Cd4S3Te (P3m1) | MACE-MPA-0 (machine-learned potential) (remark: without LO-TO splitting) | top optical phonon 264 cm-1
SnGe7Si4 (Cm, no. 8) | GFN1-xTB (tight binding) (remark: without LO-TO splitting) | top optical phonon 420 cm-1
lead selenide, two-dimensional structure, ΔL/L_0 = +1% along the in-plane direction orthogonal to a shortest lattice vector, other dimensions clamped | PET-OMat-S (machine-learned potential) (remark: without LO-TO splitting) | top optical phonon 166 cm-1
wurtzite InAs (P63mc), +3% biaxial strain in the (0001) plane | PBE (remark: without LO-TO splitting) | top optical phonon 194 cm-1; vs measured: InAs (P63mc): highest zone-centre phonon = 217.2 cm⁻¹ (nanostructure, 78 K, Raman scattering)
Zn2SSe (R3m, no. 160), under an applied pressure of 3 GPa | PBE (remark: without LO-TO splitting) | top optical phonon 304 cm-1
LiSrTiH6 (F-43m, no. 216) | PET-OMat-S (machine-learned potential) (remark: without LO-TO splitting) | top optical phonon 1531 cm-1
Ca2TiSnO6 (P4/mmm, no. 123) | PET-OMat-S (machine-learned potential) (remark: without LO-TO splitting) | top optical phonon 787 cm-1
Al2AsN (P4/mmm) | r²SCAN (remark: without LO-TO splitting) | top optical phonon 499 cm-1
Ruddlesden-Popper strontium orthotitanate | PET-MAD-S 1.6+D3(BJ) (machine-learned potential) (remark: without LO-TO splitting) | top optical phonon 571 cm-1; vs measured: highest zone-centre phonon = 578 cm⁻¹ (powder, Raman)
CoPt3AgCd3 (P4mm, no. 99) | PET-OMat-S (machine-learned potential) (remark: without LO-TO splitting) | top optical phonon 174 cm-1
IrCuAl (F-43m) | PBEsol (remark: without LO-TO splitting) | top optical phonon 279 cm-1
TaNbO5 (Pmc21, no. 26), +2.4% biaxial strain in (010), no Poisson relaxation | PBEsol (remark: without LO-TO splitting) | top optical phonon 992 cm-1